- Sc5Hf3N8 in R-3m, Cl substituting for N (next to 2 Hf and 4 Sc), 1 in 16: r2SCAN+D3(BJ)-ATM D(E) averaged from about 0.4 eV below to about 0.4 eV above E_F 0.235 states/eV per atom
- CoPtCu4 in P-3m1: WC theoretical band gap 0.00 eV
- monoclinic ordered In0.5Al0.5Se (010) surface in Cc, 13.0 Å thick: DFT-PBEsol ionisation energy 4.93 eV
- tetragonal LiAgSO4 (100) surface in I-4, 10.1 Å thick: DFT-HSE06 mean distance to the closest neighbouring atom 1.652 Å, slab thickness d between the centres of the outermost atoms 9.687 Å, shortest nearest-neighbor distance 1.454 Å
- tetragonal Nb8V in I4/mmm, neutral Nb vacancy (14-fold site), supercell size: 27 atoms, chemical potential limit: V-rich: DFT-PBEsol formation enthalpy 3.10 eV
- AgIn5 in P4/mmm, Mg substituting for In (site 3 of 3), 1 in 20: DFT-HSE06 energy of substitution -0.38 eV
- orthorhombic FeIr2Rh (110) surface in Pmm2, 4.3 Å thick: optB88-vdW (remark: not the ground state; doubtful: it includes the strain energy of another functional's geometry) E_surf 2.46 J m-2
- tetragonal Y4ZnSe3 in I4/mmm, neutral Se vacancy (site 1 of 2), 32 atoms per supercell: vdW-DF D(E) averaged from about 0.4 eV below to about 0.4 eV above E_F 0.553 states/eV per atom
- Rh3CuGa4 in C2/m, Mn substituting for Rh (12-fold site), 1 in 12: MACE-MPA-0 (machine-learned potential) energy of substitution 1.05 eV
- Cu2CdSiS2Te2 in Fmm2, (110) surface, 11.5 Å film: HSEsol theoretical minimum direct energy gap 1.949 eV
- VTe4, Mn substituting for V in a sheet, 1 in 4: DFT-r2SCAN electron work function 5.22 eV
- cubic ordered GaP0.25Sb0.75 in P-43m: DFT-HSE06 (remark: doubtful: it includes the strain energy of another functional's geometry) formation energy per atom -0.26 eV/atom
- orthorhombic barium disilicide, substitutional F impurity at the Si site (site 2 of 3), 1 of 16 replaced: DFT-HSE06 theoretical maximum gap around the Fermi energy 0.582 eV, theoretical E_gap (HOMO-LUMO) 0.582 eV, total magnetic moment per cell 1 μB, maximum site-projected spin moment 0.177 μB [observed: undoped BaSi2 (Pnma): band gap = 1.24 eV (diffuse reflectance)]
- CdZn3S3Te in Imm2: DFT-PBEsol volume 22.6 Å³ per atom
- tetragonal Y3NbRu4 in P4/mmm, neutral Ru vacancy (9-fold site), 32 atoms per supercell: DFT-r2SCAN D(E) averaged from about 0.4 eV below to about 0.4 eV above E_F 0.571 states/eV per atom
- tetragonal Sc3Ru2Au (110) surface in P4/mmm, 9.2 Å thick: r2SCAN+SOC (remark: doubtful: it includes the strain energy of another functional's geometry) E_surf 1.86 J m-2
- hexagonal MnCoGe in P63/mmc, Bi substituting for Mn, 1 in 12: DFT-r2SCAN (remark: doubtful: the cell, or its vacuum, may be too small for this result) average bond length at the dopant site (14 nearest neighbors) 2.973 Å
- tetragonal Zr5Cu3 in P4/mmm, neutral H interstitial, supercell size: 32 atoms, chemical potential limit: Cu-rich: PET-OMAD-S (machine-learned potential) (remark: doubtful: the cells may differ in a second way, such as a distortion that only some of them made, so their differences needn't come from the stated change) formation enthalpy -0.75 eV
- hexagonal Hf3Cu4Si2 in P-62m, neutral Hf on the Cu site (12-fold site), 27 atoms per supercell: SOGGA11 D(E) averaged from about 0.4 eV below to about 0.4 eV above E_F 0.446 states/eV per atom
- monoclinic iron oxybromide (FeOBr) in P2/c: rVV10 maximum site-projected spin moment 3.453 μB
- 2H-SiC in P63mc, Rh substituting for Si, 1 in 36: DFT-PBEsol (remark: doubtful) total magnetic moment per cell 1 μB, maximum site-projected spin moment 0.283 μB
- Zr2CrWTa4C8 in P-1: DFT-HSE06 volume 11.2 Å³ per atom
- RuPdPtO6 in P312: PBEsol+DMFT theoretical band gap 0.29 eV
- rhombohedral Al8C3N4 in R-3m: TM D(E) averaged from about 0.4 eV below to about 0.4 eV above E_F 0.093 states/eV per atom